monoclinic Ge2NbSi2Ti (C2) ((100) plane strained biaxially by -1.6%) was studied in GGA-PBE, where its mean atomic volume equals 15.0 Å^3/atom.

orthorhombic As2K2Ni (Cmcm) ((100) plane strained biaxially by +1.2%) was studied in PET-OMat-S+D3(BJ) (machine-learned potential), where its mean atomic volume equals 25.4 Å^3/atom. In the lab, unstrained As2K2Ni (Cmcm) shows a volume of 26.32 Å³/atom (diffraction).

Within SevenNet-l3i5+D3(BJ) (machine-learned potential), orthorhombic O8Si3Sn (Pmmm) is found to have a mean atomic volume of 9.0 Å^3/atom.

orthorhombic AgMo (Cmmm) (uniaxial strain ε = -1.5% along [100]) was studied in AM05, where its mean atomic volume equals 15.8 Å^3/atom.

orthorhombic Al8Cu2IrNi5 (Cmmm) (uniaxial strain ε = +2.4% along [100]) was studied in PET-OMat-S (machine-learned potential), where its mean atomic volume equals 12.6 Å^3/atom.

Ti2NbMo3 (Cmmm) (+2.4% biaxial strain in the (001) plane) was studied in GGA-PBEsol, where its mean atomic volume equals 16.0 Å^3/atom.

Rb4TiSe4 (P-43m) was studied in DFT-LDA, where its mean atomic volume equals 33.4 Å^3/atom.

TiVO4 (P-421m) (-3% uniaxial strain along [001]) was studied in GGA-PBEsol, where its mean atomic volume equals 9.9 Å^3/atom.

monoclinic GeO4Sn (P2/c) was studied in rigid-ion Morse (force field), where its mean atomic volume equals 10.5 Å^3/atom.

Within GGA-PBE, hcp Zn (P63/mmc) (pressure: 5 GPa) is found to have a mean atomic volume of 14.4 Å^3/atom. As measured, Zn (P63/mmc) at ambient pressure has a volume of 15.21 Å³/atom (diffraction).

orthorhombic BiO6Pb2Sc (Amm2) was studied in SevenNet-0 (machine-learned potential), where its mean atomic volume equals 15.4 Å^3/atom.

rhombohedral Ge7Si2Sn (R3m) ((0001) plane strained biaxially by +2.25%) was studied in r²SCAN, where its mean atomic volume equals 24.3 Å^3/atom.

Within GFN1-xTB (tight binding), trigonal CNTi2 (P-3m1) (uniaxial strain ε = +1.5% along [0001]) is found to have a mean atomic volume of 9.7 Å^3/atom.

rutile HfO2 (P42/mnm) was studied in GGA-PBEsol, where its mean atomic volume equals 12.3 Å^3/atom. When HfO2 (P21/c) is measured, the volume is 11.53 Å³/atom (diffraction).

tetragonal LaMoNaO5 (P4/nmm) (pressure: 3 GPa) was studied in PET-OMat-S (machine-learned potential), where its mean atomic volume equals 15.0 Å^3/atom.

Within PET-OMAD-S (machine-learned potential), rhombohedral Ge2Si5Sn3 (R3m) ((0001) plane strained biaxially by -4.5%) is found to have a mean atomic volume of 23.3 Å^3/atom.

Within GGA-PBEsol, tetragonal Lu2NbO8V (I-4) is found to have a mean atomic volume of 11.5 Å^3/atom.

orthorhombic BaO6SnZr2 (Pmm2) ((010) plane strained biaxially by -3.6%) was studied in DFT-LDA, where its mean atomic volume equals 13.4 Å^3/atom.

Within SevenNet-l3i5 (machine-learned potential), monoclinic CdMnSSe (Cm) (remark: doubtful) is found to have a mean atomic volume of 26.1 Å^3/atom.

cubic Ge3Si5 (P-43m) ((111) plane strained biaxially by +1.2%) was studied in Tersoff (force field), where its mean atomic volume equals 21.3 Å^3/atom.

Within PBE+U, K2CoP2O7 (P-421m) is found to have a mean atomic volume of 15.4 Å^3/atom.

Within PET-OMat-S (machine-learned potential), monoclinic Co4GeSi3 (P21) is found to have a mean atomic volume of 12.2 Å^3/atom.

Within r²SCAN, CuNiSe2 (P3m1) (-1% biaxial strain in the (0001) plane) is found to have a mean atomic volume of 18.1 Å^3/atom.

LaVS4 (P2/m) was studied in PBE+D3(BJ), where its mean atomic volume equals 19.4 Å^3/atom.

hexagonal BP (P-6m2) was studied in MACE-MPA-0 (machine-learned potential), where its mean atomic volume equals 10.8 Å^3/atom. As measured, BP (F-43m) has a volume of 11.68 Å³/atom (diffraction).

Ni2V2N (P4/mmm) was studied in r²SCAN, where its mean atomic volume equals 10.9 Å^3/atom.

hexagonal NiSb was studied in SevenNet-l3i5 (machine-learned potential), where its mean atomic volume equals 17.5 Å^3/atom. In experiments on it, the volume is 17.22 Å³/atom (diffraction).

Mg4Zn3O7 (R-3m) (+1.5% uniaxial strain along [1-100]) was studied in rigid-ion Morse (force field), where its mean atomic volume equals 9.4 Å^3/atom.

hexagonal HfN2V (P-6) was studied in r²SCAN, where its mean atomic volume equals 10.9 Å^3/atom.

orthorhombic CdO4S (Cmcm) was studied in GGA-PBEsol, where its mean atomic volume equals 13.2 Å^3/atom. As measured, CdO4S (Pmn21) has a volume of 12.12 Å³/atom (diffraction).

Within GGA-PBEsol, monoclinic Au10CdSn (C2) is found to have a mean atomic volume of 17.8 Å^3/atom.

Lu3ZrS4 (Pm-3m) was studied in r²SCAN, where its mean atomic volume equals 18.9 Å^3/atom.